* MnNi2SnN (space group No. 123): DFT-LDA total magnetic moment per atom 0.42 μB/atom
* arsenopyrite-type FeAsTe, -1% uniaxial strain parallel to [010]: r2SCAN meta-GGA (remark: without LO-TO splitting) top zone-centre optical mode 328 cm-1
* AgCd2AlTe4 (space group No. 121), -1.5% (001) biaxial strain: HSE06 hybrid DFT lowest ω_opt(Γ) (< 0 if imaginary) 35.22 cm-1
* InGa3P2Sb2 (space group No. 5): MACE-MPA-0 (machine-learned potential) Voigt–Reuss–Hill shear modulus 30.26 GPa, Young's modulus (Voigt–Reuss–Hill average) 77.24 GPa, isotropic Poisson ratio (VRH) 0.276, Vickers hardness (empirical model) 4.569 GPa, v_L (polycrystal) 4.427 km s⁻¹, transverse wave speed c_T in a polycrystalline solid 2.461 km s⁻¹
* MoPt2 (space group No. 71), +0.8% (100) biaxial strain: MEAM (force field) atomic volume 15.0 Å^3/atom; vs experiment: unstrained MoPt2 (Immm): volume 15.06 Å³/atom (diffraction)
* Sc2Zr2CoNiZn2 (space group No. 107), 2 GPa: r²SCAN+SOC (remark: doubtful: the average over energy may be far from the value at the Fermi level itself, and can even change the other way) N(E) within ~0.2 eV of E_F 0.753 states/eV per atom
* wurtzite BP, +3% uniaxial strain parallel to [11-20]: r2SCAN meta-GGA strain energy E_s 12.81 meV/atom, applied uniaxial stress (σ > 0 for tension) 11.63 GPa
* Cu2InAlS4 (space group No. 121): mBEEF harmonic average of the effective mass of holes over crystal directions 0.630 m_e
* RuAl5 (space group No. 123): r2SCAN meta-GGA atomic volume 15.2 Å^3/atom
* Ti2AlN (space group P63/mmc), +3.38% shear strain between [0001] and [11-20]: r2SCAN meta-GGA λ_ep 0.288, electronic mean free path ℓ at 300 K 7.913 nm
* Cd4MgSeTe4 (space group No. 160): AM05 (remark: doubtful: it includes the strain energy of another functional's geometry) formation enthalpy -0.47 eV/atom
* Na3TaSe3S (space group No. 8): DFT (PBEsol) static dielectric constant ε_0 6.6